DFT results

Crystal	Symmetry	System	Theory	Remark	Result	observed
Mg₂Pd	Fm3̄m	-	CHGNet 0.3.0 (machine-learned potential)	-	Hill shear modulus 10.61 GPa; Young's modulus (Voigt–Reuss–Hill average) 29.52 GPa; elastic stiffness constant C11 62.86 GPa; elastic stiffness constant C12 36.29 GPa; elastic stiffness constant C44 9.13 GPa; Poisson's ratio (Voigt–Reuss–Hill average) 0.391	-
LaScO	P4/nmm	in the unit cell of LaAlO	MACE-MPA-0 (machine-learned potential)	-	Hill shear modulus 14.66 GPa; Young's modulus (Voigt–Reuss–Hill average) 39.47 GPa; elastic stiffness constant C11 63.78 GPa; elastic stiffness constant C12 47.51 GPa; elastic stiffness constant C13 24.86 GPa; elastic stiffness constant C33 66.74 GPa	-
Ti₅Pb₃	P6₃/mcm	-	SevenNet-0 (machine-learned potential)	-	Hill shear modulus 19.63 GPa; Young's modulus (Voigt–Reuss–Hill average) 54.25 GPa; elastic stiffness constant C11 130.7 GPa; elastic stiffness constant C12 92.18 GPa; elastic stiffness constant C13 38.22 GPa; elastic stiffness constant C33 110.8 GPa	-
K₂HgSiSe₄	I4̄2m	in the unit cell of K₂HgGeSe₄	MACE-MPA-0+D3(BJ) (machine-learned potential)	-	Hill shear modulus 10.45 GPa; Young's modulus (Voigt–Reuss–Hill average) 27.58 GPa; elastic stiffness constant C11 40.58 GPa; elastic stiffness constant C12 17.00 GPa; elastic stiffness constant C13 9.81 GPa; elastic stiffness constant C33 80.94 GPa	-
Mn₃Co₃Pt₂Ni₂	P4mm	-	MACE-MPA-0 (machine-learned potential)	-	Hill shear modulus 56.69 GPa; Young's modulus (Voigt–Reuss–Hill average) 153.2 GPa; elastic stiffness constant C11 237.6 GPa; elastic stiffness constant C12 108.7 GPa; elastic stiffness constant C13 167.3 GPa; elastic stiffness constant C33 181.2 GPa	-
YMgAl4	F-43m	-	MACE-MPA-0 (machine-learned potential)	-	Hill shear modulus 31.71 GPa; Young's modulus (Voigt–Reuss–Hill average) 82.94 GPa; elastic stiffness constant C11 115.4 GPa; elastic stiffness constant C12 50.07 GPa; elastic stiffness constant C44 31.10 GPa; Poisson's ratio (Voigt–Reuss–Hill average) 0.308	-
Cd₃SbBr₃	Pm	in the unit cell of Cd₃SbI₃	PBEsol	-	Hill shear modulus 6.32 GPa; Young's modulus (Voigt–Reuss–Hill average) 16.39 GPa; Poisson's ratio (Voigt–Reuss–Hill average) 0.298; speed of sound (longitudinal, polycrystalline) 2.305 km/s; transverse acoustic velocity v_T in polycrystalline form 1.237 km/s	-
Na2Li4Ac2BiSb3	Cm	-	PET-MAD-S 1.6 (machine-learned potential)	-	Hill shear modulus 28.10 GPa; Young's modulus (Voigt–Reuss–Hill average) 66.17 GPa; Poisson's ratio (Voigt–Reuss–Hill average) 0.177; speed of sound (longitudinal, polycrystalline) 3.510 km/s; transverse acoustic velocity v_T in polycrystalline form 2.198 km/s; Debye temperature from elastic constants 242.6 K	-
SrMgSn₂O₆	R3	-	MACE-MPA-0 (machine-learned potential)	-	Hill shear modulus 56.07 GPa; Young's modulus (Voigt–Reuss–Hill average) 144.9 GPa; elastic stiffness constant C11 246.5 GPa; elastic stiffness constant C12 111.1 GPa; elastic stiffness constant C13 56.69 GPa; elastic stiffness constant C33 153.0 GPa	-
V₈Hg	I4/mmm	-	PET-MAD-S 1.6 (machine-learned potential)	-	Hill shear modulus 45.70 GPa; Young's modulus (Voigt–Reuss–Hill average) 125.0 GPa; elastic stiffness constant C11 210.8 GPa; elastic stiffness constant C12 121.5 GPa; elastic stiffness constant C13 130.8 GPa; elastic stiffness constant C33 222.9 GPa	-
CaAu₄In₂	I4/mmm	-	PET-OMAD-S (machine-learned potential)	-	Hill shear modulus 22.14 GPa; Young's modulus (Voigt–Reuss–Hill average) 61.47 GPa; elastic stiffness constant C11 138.0 GPa; elastic stiffness constant C12 77.58 GPa; elastic stiffness constant C13 63.19 GPa; elastic stiffness constant C33 143.0 GPa	-
Ti₂MnPt₂CoAl₂	C222	ordered C222 structure	PET-OMat-S (machine-learned potential)	-	Hill shear modulus 72.00 GPa; Young's modulus (Voigt–Reuss–Hill average) 190.2 GPa; ω_max(Γ) of the simulation cell 377.4 cm⁻¹; total energy with respect to the P4̄m2-ordered phase 2.805 meV per atom; Poisson's ratio (Voigt–Reuss–Hill average) 0.321; speed of sound (longitudinal, polycrystalline) 5.298 km/s	-
SrSnO3	R-3	-	rigid-ion Morse (force field)	-	Hill shear modulus 51.05 GPa; Young's modulus (Voigt–Reuss–Hill average) 132.7 GPa; elastic stiffness constant C11 204.3 GPa; elastic stiffness constant C12 91.48 GPa; elastic stiffness constant C13 67.04 GPa; elastic stiffness constant C33 152.9 GPa	-
Gd₃Fe₅O₁₂	Ia3̄d	-	PET-OMat-S (machine-learned potential)	-	Hill shear modulus 66.11 GPa; Young's modulus (Voigt–Reuss–Hill average) 172.0 GPa; elastic stiffness constant C11 235.8 GPa; elastic stiffness constant C12 98.23 GPa; elastic stiffness constant C44 64.39 GPa; Poisson's ratio (Voigt–Reuss–Hill average) 0.301	C11 = 273.1 GPa (garnet, 298 K), C12 = 125 GPa (ultrasonic velocities), C44 = 74.1 GPa (garnet, 298 K)
CaMnCl₆	R3̄	-	PET-OMat-S (machine-learned potential)	-	Hill shear modulus 11.63 GPa; Young's modulus (Voigt–Reuss–Hill average) 28.78 GPa; elastic stiffness constant C11 30.48 GPa; elastic stiffness constant C12 4.66 GPa; elastic stiffness constant C13 15.25 GPa; elastic stiffness constant C33 41.72 GPa	-
VPtSSe₃	P3m1	-	rVV10	doubtful: the cell is unstable against strain in DFT	Hill shear modulus 19.06 GPa; Young's modulus (Voigt–Reuss–Hill average) 50.78 GPa; elastic stiffness constant C11 104.8 GPa; elastic stiffness constant C12 59.53 GPa; elastic stiffness constant C13 30.91 GPa; elastic stiffness constant C33 50.14 GPa	-